formula & space group & system & theory & remark & result & experiment \\
\hline
NaCl-type cesium fluoride & - & under biaxial strain of -3% in the (001) plane & DFT-LDA & - & orientationally averaged effective hole mass (harmonic average) 1.380 m₀; E(ε) − E(0) 12.18 meV atom⁻¹; mean in-plane stress σ$_{∥}$ (positive = tensile) -2.864 GPa & - \\
ordered CuI$_{0.75}$Cl$_{0.25}$ & No. 215 & - & GGA-PBE & - & orientationally averaged effective hole mass (harmonic average) 0.493 m₀; mixing energy relative to CuI and CuCl in the F$\bar{4}$3m structure 19.07 meV atom⁻¹ & - \\
zinc-blende gallium phosphide & No. 216 & under biaxial strain of -0.5% in the (001) plane & GGA-PBE & - & orientationally averaged effective hole mass (harmonic average) 0.215 m₀ & unstrained GaP (cubic, F-43m): hole mass 0.6 m_e \\
ordered Ga$_{0.5}$Al$_{0.5}$N & No. 156 & under biaxial strain of +1.2% in the (0001) plane & GGA-PBEsol & - & orientationally averaged effective hole mass (harmonic average) 0.989 m₀; Voigt–Reuss–Hill shear modulus 110.9 GPa; Young's modulus (Voigt–Reuss–Hill average) 276.4 GPa; elastic constant C$_{11}$ 341.3 GPa; elastic constant C$_{12}$ 115.4 GPa & - \\
defect chalcopyrite mercury gallium telluride & No. 82 & - & GGA-PBEsol & - & orientationally averaged effective hole mass (harmonic average) 0.146 m₀; Voigt–Reuss–Hill shear modulus 17.69 GPa; Young's modulus (Voigt–Reuss–Hill average) 44.57 GPa; elastic constant C$_{11}$ 45.26 GPa; elastic constant C$_{12}$ 19.51 GPa & - \\
HfNiGe & No. 216 & under biaxial strain of -3.6% in the (001) plane & LDA (VWN) & - & orientationally averaged effective hole mass (harmonic average) 0.516 m₀ & - \\
wurtzite zinc oxide & No. 186 & under biaxial strain of +2.4% in the (0001) plane & GLLB-SC & - & orientationally averaged effective hole mass (harmonic average) 0.646 m₀ & unstrained ZnO (P63mc): hole mass 0.59 m_e (overall value) \\
wurtzite ZnS & P63mc & - & DFT-LDA & - & orientationally averaged effective hole mass (harmonic average) 0.406 m₀ & hole mass 0.49 m_e (in the basal plane, top) \\
ordered Mg$_{0.5}$Zn$_{0.5}$Se & No. 186 & - & GGA-PBE & - & orientationally averaged effective hole mass (harmonic average) 0.351 m₀ & - \\
half-Heusler ZrCoAs & - & - & r2SCAN meta-GGA & - & orientationally averaged effective hole mass (harmonic average) 1.179 m₀; Voigt–Reuss–Hill shear modulus 89.48 GPa; Young's modulus (Voigt–Reuss–Hill average) 227.1 GPa; elastic constant C$_{11}$ 298.0 GPa; elastic constant C$_{12}$ 96.70 GPa & - \\
Li$_{3}$AgBr$_{4}$ & No. 221 & - & GGA-PBE & doubtful & orientationally averaged effective hole mass (harmonic average) 0.455 m₀ & - \\
AgScS$_{2}$ & No. 166 & - & GGA-PBEsol & - & orientationally averaged effective hole mass (harmonic average) 0.309 m₀; Voigt–Reuss–Hill shear modulus 13.18 GPa; Young's modulus (Voigt–Reuss–Hill average) 37.63 GPa; elastic constant C$_{11}$ 147.2 GPa; elastic constant C$_{12}$ 60.69 GPa & - \\
ordered In$_{0.25}$Al$_{0.75}$P & No. 115 & - & DFT-LDA & - & orientationally averaged effective hole mass (harmonic average) 0.306 m₀ & - \\
beta-cristobalite SiO2 & I-42d & at 4 GPa & r2SCAN meta-GGA & doubtful & orientationally averaged effective hole mass (harmonic average) 5.111 m₀ & - \\
LiPN2 & I-42d & - & revPBE & - & orientationally averaged effective hole mass (harmonic average) 1.256 m₀ & - \\
TiSi3C4 & P-4m2 & -2% biaxial strain in the (001) plane & GFN1-xTB (tight binding) & - & orientationally averaged effective hole mass (harmonic average) 1.104 m₀; E(ε) − E(0) 8.789 meV atom⁻¹; mean in-plane stress σ$_{∥}$ (positive = tensile) -6.307 GPa & - \\
Sr$_{3}$PbTe$_{4}$ & No. 221 & - & GGA-PBEsol & - & orientationally averaged effective hole mass (harmonic average) 0.379 m₀; Voigt–Reuss–Hill shear modulus 21.05 GPa; Young's modulus (Voigt–Reuss–Hill average) 53.13 GPa; max. Γ phonon freq. (computed cell) 132.6 cm^-1; Poisson's ratio (Voigt–Reuss–Hill average) 0.262; longitudinal wave velocity of the polycrystalline aggregate 3.380 km s⁻¹ & - \\
indium(I) chloride (InCl) & No. 225 & - & WC & - & orientationally averaged effective hole mass (harmonic average) 0.271 m₀ & - \\
zinc-blende boron phosphide & - & -4.5% biaxial (111) strain at constant perpendicular cell length & GFN1-xTB (tight binding) & - & orientationally averaged effective hole mass (harmonic average) 0.256 m₀; E(ε) − E(0) 73.18 meV atom⁻¹; mean in-plane stress σ$_{∥}$ (positive = tensile) -24.11 GPa & - \\
silicon carbide (SiC) & No. 156 & under 7.5 GPa pressure & mBJ & - & orientationally averaged effective hole mass (harmonic average) 0.586 m₀ & SiC (6H, P63mc) at ambient pressure: hole mass 1 m_e \\
potassium antimonide (K$_{3}$Sb) & No. 194 & - & GLLB-SC & doubtful & orientationally averaged effective hole mass (harmonic average) 2.076 m₀ & - \\
sphalerite-type cadmium telluride & - & - & GGA-PBEsol & - & orientationally averaged effective hole mass (harmonic average) 0.133 m₀; Voigt–Reuss–Hill shear modulus 14.08 GPa; Young's modulus (Voigt–Reuss–Hill average) 37.98 GPa; elastic constant C$_{11}$ 53.14 GPa; elastic constant C$_{12}$ 36.07 GPa & hole mass 0.66 m_e (zincblende), shear modulus 14.2 GPa, Young's modulus 36.52 GPa (cubic), C11 56.2 GPa (zinc blende, 77 K), C12 36.7 GPa (cubic) \\
ordered K$_{1.25}$Na$_{0.75}$S & No. 215 & - & DFT-LDA & doubtful & orientationally averaged effective hole mass (harmonic average) 3.682 m₀ & - \\
Ba$_{2}$SeO & No. 123 & - & GGA-PBEsol & doubtful & orientationally averaged effective hole mass (harmonic average) 1.148 m₀ & - \\
MgZnSSe & No. 156 & under 6 GPa pressure & MS2 & - & orientationally averaged effective hole mass (harmonic average) 0.584 m₀ & - \\
Ga$_{2}$AlN$_{3}$ & No. 44 & - & DFT-LDA & - & orientationally averaged effective hole mass (harmonic average) 0.521 m₀ & - \\
GaAl2N3 & I4/mmm & -2.25% biaxial strain in the (100) plane, other dimensions held & r2SCAN meta-GGA & doubtful & orientationally averaged effective hole mass (harmonic average) 0.701 m₀ & - \\
hexagonal Li3P & P63/mmc & +1.5% biaxial strain in the (11-20) plane & r2SCAN meta-GGA & - & orientationally averaged effective hole mass (harmonic average) 0.620 m₀ & - \\
BAl$_{2}$P$_{2}$As & No. 156 & - & WC & - & orientationally averaged effective hole mass (harmonic average) 0.280 m₀ & - \\
cubic barium chloride & No. 225 & under 4 GPa pressure & DFT-LDA & - & orientationally averaged effective hole mass (harmonic average) 0.959 m₀ & - \\
Al$_{3}$P$_{2}$Sb & No. 119 & +1.6% biaxial (001) strain at constant perpendicular cell length & RPBE & doubtful & orientationally averaged effective hole mass (harmonic average) 0.281 m₀ & - \\
wurtzite AlN & P63mc & -2% biaxial strain in the (0001) plane & GGA-PBE & - & orientationally averaged effective hole mass (harmonic average) 0.862 m₀; E(ε) − E(0) 12.67 meV atom⁻¹; mean in-plane stress σ$_{∥}$ (positive = tensile) -9.748 GPa & - \\